When chalcopyrite MgSiP$_{2}$ (single point on the r2SCAN geometry) is calculated with r2SCAN with independent particles and HSE06's gap, where absorption reaches 1 per μm, the calculated optical gap is 2.84 eV. Experimentally, MgSiP2 (I-42d) has a band gap of 2.03 eV (chalcopyrite).

When RbPSe6 in Pca21 (on the r2SCAN+rVV10 structure) is calculated with G0W0 and the Bethe-Salpeter equation, for the lowest exciton, which may be dark or indirect, the calculated optical gap is 2.62 eV.

We ran r2SCAN+rVV10 with independent particles and HSE06's gap, where absorption reaches 1 per μm on CsBi4Te6 in C2/m (on the r2SCAN+rVV10 structure) and found that its calculated optical gap is 1.00 eV. In experiments on it, the band gap is 0.1 eV (powder, 295 K, infrared diffuse reflectance).

When tetragonal CsPb2Br5 in I4/mcm (on the r2SCAN+rVV10 structure) is calculated with G0W0 and the Bethe-Salpeter equation, for the lowest exciton, which may be dark or indirect (remark: estimated for the indirect exciton, with the direct one at 4.64 eV), the calculated optical gap is 4.40 eV. In the lab, it shows an optical gap of 3.4 eV (tetragonal layered, single crystal, UV-vis absorption).